Computed values

PtAlSi in F-43m by r2SCAN (remark: doubtful: two programs disagree under PBEsol) -> electron-phonon coupling constant λ 0.479
Ni2B in I4/mcm, at 6 GPa by r2SCAN (remark: without LO-TO splitting) -> highest zone-center phonon 517 cm-1
HfCoP in P-62m by r2SCAN -> density of states within about 0.2 eV of the Fermi level 0.564 states/eV per atom
Rh3Ir in Pm-3m, +3% uniaxial strain along [001], other dimensions held by HSE06 -> density of states within about 0.2 eV of the Fermi level 0.916 states/eV per atom, mean Fermi velocity 6.303 10⁵ m/s, energy relative to the unstrained cell 18.93 meV/atom, uniaxial stress, positive in tension 14.35 GPa
SnSi8C in R3m by r2SCAN (remark: without LO-TO splitting) -> highest zone-center phonon 734 cm-1
Cd2Si2PSbAs2 in C2, -1% uniaxial strain along [010] by LDA -> volume 23.6 Å³/atom
Ga3Al2Bi3Sb2 in C2 by LDA -> energy of mixing from Ga3Al2Sb5 and Ga3Al2Bi5 in the C2 structure 4.888 meV/atom
Cu6SnWSeS7 in R3m by HSE06 -> volume 20.7 Å³/atom
CsK3BeBi2 in R3m by r2SCAN (remark: doubtful) -> hole mass (harmonic mean over directions) 1.881 m_e
CoPt in Pmma by PBEsol -> volume 13.0 Å³/atom [measured: CoPt (P4/mmm): volume 13.34 Å³/atom (diffraction)]
Cs2BaCd2Se4 in C2/m, +3.6% uniaxial strain along [100] by r2SCAN -> volume 36.7 Å³/atom
zinc-blende CdS by HSE03 -> computed band gap 1.92 eV [measured: band gap 2.42 eV (sphalerite, 298 K)]